When ZnNi₂V₂O₈ in Cmce is calculated with MACE-MPA-0 (machine-learned potential), the V/N is 11.4 A^3/atom.

When CuAsS in Pmn21 is calculated with HSE03+SOC, the theoretical band gap is 0.00 eV.

When Pd3Zn2Al in Cmmm (on the lattice of Cu3Zn2Al) is calculated with vdW-DF-C09, the electronic density of states near the Fermi level (within about 0.2 eV) is 0.348 states/eV per atom.

When ZnInAsTe in R3m is calculated with PBEsol on HSE06 bands + SOC, the direction-averaged μe at 300 K is 4433 cm² V⁻¹ s⁻¹, the μe in the basal plane at 300 K is 4669 cm² V⁻¹ s⁻¹, the electron mobility parallel to c at 300 K is 3960 cm² V⁻¹ s⁻¹, the Tr(μh)/3 at T = 300 K is 163.8 cm² V⁻¹ s⁻¹, the mobility of holes parallel to the basal plane at T = 300 K is 162.6 cm² V⁻¹ s⁻¹ and the out-of-plane (c-axis) hole mobility at 300 K is 166.2 cm² V⁻¹ s⁻¹.

We ran optB88-vdW on Cu₂VTe₄ in P4̄2m (remark: doubtful: it includes the strain energy of another functional's geometry) and found that its ΔHf is -0.13 eV atom⁻¹.

When calcium orthogermanate in Pbam is calculated with vdW-DF3-opt1, the V/N is 11.8 A^3/atom. Measurements on Ca2GeO4 (Pnma) find a volume of 14.46 Å³/atom (295 K, diffraction).

We ran EAM (force field) on CoNi₃ in I4/mmm (remark: without LO-TO splitting) and found that its highest-frequency Γ mode without LO–TO splitting is 319 cm-1.

When HfZrPtS6 in P3m1 is calculated with rVV10, the V/N is 21.7 A^3/atom.

We ran r2SCAN meta-GGA on Mg3Zn2SeTe4 in R3m and found that its V/N is 30.3 A^3/atom.

We ran MACE-MPA-0 (machine-learned potential) on MoFe₂Rh in I4/mmm and found that its Hill-averaged shear modulus GH is 85.33 GPa, its VRH Young's modulus is 223.4 GPa, its single-crystal elastic constant C11 is 273.5 GPa, its single-crystal elastic constant C12 is 180.4 GPa, its single-crystal elastic constant C13 is 152.1 GPa and its single-crystal elastic constant C33 is 248.1 GPa.

We ran r2SCAN meta-GGA on NaLi₂O₉ in Imm2 (remark: without LO-TO splitting) and found that its highest-frequency Γ mode without LO–TO splitting is 1103 cm-1.

When PbSi₂Ge₂ in Cm is calculated with PET-MAD-S 1.6 (machine-learned potential), the Hill-averaged shear modulus GH is 35.16 GPa, the VRH Young's modulus is 88.97 GPa, the Poisson's ratio (Voigt–Reuss–Hill average) is 0.265, the longitudinal sound velocity vl (polycrystalline) is 4.492 km/s, the polycrystalline transverse sound velocity is 2.538 km/s and the Debye temperature (elastic) is 287.9 K.

We ran HSE12s on SrZn₂O₃ in Cmmm (remark: doubtful) and found that its reciprocal of the direction-averaged inverse hole effective mass is 0.836 mₑ.

When La₂Zn₃NiAl₂ in P3m1 is calculated with DFT (PBEsol), the electronic density of states near the Fermi level (within about 0.2 eV) is 0.641 states/eV per atom, the Hill-averaged shear modulus GH is 32.60 GPa, the VRH Young's modulus is 85.24 GPa, the single-crystal elastic constant C11 is 138.5 GPa, the single-crystal elastic constant C12 is 54.56 GPa and the single-crystal elastic constant C13 is 56.77 GPa.

When AuAlSe₂ in P4₂/m is calculated with DFT (PBEsol), the reciprocal of the direction-averaged inverse hole effective mass is 0.583 mₑ, the Hill-averaged shear modulus GH is 7.04 GPa, the VRH Young's modulus is 18.20 GPa, the single-crystal elastic constant C11 is 17.67 GPa and the single-crystal elastic constant C12 is 10.34 GPa.

When TiSi2C3 in Imm2 is calculated with SevenNet-0 (machine-learned potential) (remark: without LO-TO splitting), the highest-frequency Γ mode without LO–TO splitting is 751 cm-1.